Simulation summary

formula  symmetry  system  expt.  method  result
BaO$_4$Y$_2$  Cmcm, #63  -  -  HSE06  lowest zone-centre optic mode frequency (negative when imaginary) 57.88 cm^-1
AlTa  P2$_1$3, #198  -  -  PBEsol  density of states within about 0.2 eV of the Fermi energy 0.815 states/eV per atom
SiO2  C2221  at 4 GPa  SiO2 (C2221) at ambient pressure: volume 15.08 Å³/atom (diffraction)  PET-OMAD-S (machine-learned potential)  V/N 13 Å³/atom
SrCaGe2Se4  P2/m  -2.4% biaxial strain in the (001) plane  -  r2SCAN  lowest zone-centre optic mode frequency (negative when imaginary) -25.04 cm^-1; ⟨ε$_∞$⟩ 9.353; directionally averaged long-wavelength refractive index 3.058
CuHg2GaTe3S  Cm  +3.6% biaxial strain in the (001) plane  -  PET-OMAD-S+D3(BJ) (machine-learned potential)  lowest zone-centre optic mode frequency (negative when imaginary) 31.22 cm^-1
GaAl2PN2  P3m1  -  -  PET-OMAD-S (machine-learned potential)  compression modulus 132 GPa
Cd$_5$Mg$_2$STe$_6$  R3m, #160  (0001) biaxial strain, ε = +2.4%  -  HSE06  lowest zone-centre optic mode frequency (negative when imaginary) 18.35 cm^-1
ordered Hf$_{0.5}$Zr$_{0.5}$Hg  P4mm, #99  -  -  rev-vdW-DF2  density of states within about 0.2 eV of the Fermi energy 0.939 states/eV per atom; ⟨v$_F$⟩ 3.568 10⁵ m/s